Computed values

wurtzite AlSb in P63mc / RPA@r2SCAN / enthalpy of formation -0.32 eV/atom; vs experiment: AlSb (F-43m): formation enthalpy = -50.4 kJ/mol (298 K)
ordered AlP0.25As0.75 in Amm2 / PBEsol / volume 22.2 A^3/atom
MgCd2WN4 in I-42m, keeping the MgZn2WN4 lattice / M11 / theoretical E_g^dir 9.185 eV
Nb2Se3 in P2_1/m / PBEsol (remark: doubtful) / a 6.522 Å; vs experiment: a = 6.503, b = 3.434, c = 9.215 Å (diffraction, on the paper's own axes)
BeOsSi in I4mm / HSE06 / theoretical E_g^dir 2.389 eV
Cd3Mg3S2Se4 in P-3m1 / r²SCAN / Debye characteristic temperature from elastic data 335.6 K
Mg2YSi2 in P4/mmm, -1.6% equibiaxial strain in (001) / HSEsol / density of states N(E) averaged over approximately E_F ± 0.2 eV 0.254 states/eV per atom / energy relative to the unstrained structure 6.199 meV per atom / direction-averaged in-plane stress σ_ip (positive for tension) -3.098 GPa
MgZrIrIn in F-43m, -1.5% uniaxial deformation along [110] / r²SCAN / minimum optical phonon frequency ω_min at the Γ point (imaginary modes negative) 126.7 cm^-1 / mean high-frequency relative permittivity 18.57 / mean long-wavelength refractive index 4.309